Calculated properties

When a slab model of the (100) surface of silica (SiO2) (about 8 Å thick, with S for the outermost O) is calculated with PBE, the ionisation energy is 6.62 eV. When the point defect Se_{Te}^0 in a sheet of WSeTe (36-atom cell) is calculated with PBE (remark: doubtful), the ionisation energy is 4.79 eV. We ran WC on the (010) surface of marcasite-type osmium diphosphide (Pnnm, no. 58) (14.7 Å film) and found that its ionisation energy is 5.42 eV. We ran PBE0@PBE on a 2D sheet of indium monotelluride (InTe) (R3m, no. 160) (1 layer) and found that its ionisation energy is 6.16 eV. We ran r²SCAN+D4 on a 2D sheet of Sb4SeS5 (Cm, no. 8) (2 layers) (remark: doubtful) and found that its ionisation energy is 5.35 eV. We ran HSE06@PBE on the (001) surface of γ-lithium aluminum oxide (6.3 Å film) and found that its ionisation energy is 7.69 eV. When the (110) surface of zinc-blende InSb (F-43m) (11.7 Å film) is calculated with revPBE, the ionisation energy is 4.43 eV. Experimentally, the (110) surface of InSb (F-43m) has an ionisation energy of 4.77 eV (single crystal, (110) face, photoelectric threshold). We ran PBE on the point defect S_{Pt}^0 in a sheet of platinum disulfide (PtS2) (36-atom cell) and found that its ionisation energy is 5.58 eV. We ran HSE06@PBE on the (11-20) surface of BaSrF4 (R-3m) (4.3 Å film) and found that its ionisation energy is 8.69 eV. When a 2D sheet of Bi2Sb2Se3Te3 (Cm, no. 8) (1 layer) is calculated with r²SCAN+D3(BJ) (remark: doubtful), the ionisation energy is 5.76 eV. We ran PBE+D3(BJ) on a sheet of Bi2S3 (R-3m) (2 layers) and found that its ionisation energy is 6.03 eV. When the (10-10) surface of cesium dichloroiodide (CsICl2) (R-3m, no. 166) (3.6 Å film) is calculated with HSE06@PBE, the ionisation energy is 7.37 eV. When the (010) surface of SnGe (Imm2) (7.2 Å film, hydrogen-capped) is calculated with PBEsol, the ionisation energy is 4.52 eV. When the (110) surface of boron antimonide (BSb) (F-43m, no. 216) (9.2 Å film) is calculated with r2SCAN, the ionisation energy is 4.86 eV. We ran PBE+D3(BJ) on a 2D sheet of zirconium disulfide (ZrS2) (P6_3/mmc, no. 194) (4 layers) and found that its ionisation energy is 6.18 eV. Experimentally, ZrS2 (P-3m1) has an ionisation energy of 6.9 eV (single crystal, (001) face, photoemission threshold). We ran PBEsol on a sheet of MoW2SeS5 (remark: doubtful) and found that its ionisation energy is 5.55 eV. When the (110) surface of Ba2S3 (I41md) (4.2 Å film) is calculated with PBEsol, the ionisation energy is 4.23 eV. When the (110) surface of rock-salt rubidium bromide (Fm-3m, no. 225) (12.1 Å film) is calculated with PBEsol, the ionisation energy is 5.46 eV. We ran SCAN on the (0001) surface of SiSn (P-6m2, no. 187) (20.9 Å film, hydrogen-capped) and found that its ionisation energy is 4.49 eV. When the (11-20) surface of GaAlAsSb (R3m) (8.5 Å film) is calculated with HSE06, the ionisation energy is 5.30 eV. When the (010) surface of InGaAl2S6 (Cm, no. 8) (3.7 Å film) is calculated with PBE, the ionisation energy is 5.34 eV. When a 2D sheet of germanium monosulfide (GeS) is calculated with PBEsol, the ionisation energy is 5.05 eV. We ran HSE06@PBE on a 2D sheet of SnPtS4 (C2/m, no. 12) (1 layer) and found that its ionisation energy is 6.70 eV. We ran PBE0@PBE on a (11-20) film of InN (about 7 Å thick, with Ga for the outermost In) and found that its ionisation energy is 6.88 eV. When the (11-20) surface of 15R-zinc sulphide (3.8 Å film) is calculated with HSE06+D4, the ionisation energy is 6.83 eV. Experiment gives ZnS (phase not stated) an ionisation energy of 7.5 eV (photothreshold). When the (100) surface of KCu3S2 (C2/m, no. 12) (13.2 Å film) is calculated with PBEsol, the ionisation energy is 3.41 eV. We ran LDA on a 2D sheet of ZrSSe (P3m1, no. 156) (4 layers) (remark: doubtful) and found that its ionisation energy is 5.82 eV. When the (11-20) surface of GaAlSb2 (R3m, no. 160) (6.6 Å film) is calculated with PBE, the ionisation energy is 4.76 eV. When the (10-10) surface of Ga5AlN6 (P31m, no. 157) (9.5 Å film) is calculated with vdW-DF-C09, the ionisation energy is 5.98 eV. When a sheet of ZrSnS2Se2 is calculated with MS2 (remark: doubtful), the ionisation energy is 6.20 eV. We ran RPBE on the (100) surface of In5P4As (Imm2, no. 44) (6.4 Å film) and found that its ionisation energy is 4.95 eV. We ran HSE06@PBE on the (11-20) surface of Mg2SSe (R-3m, no. 166) (3.8 Å film) and found that its ionisation energy is 5.99 eV.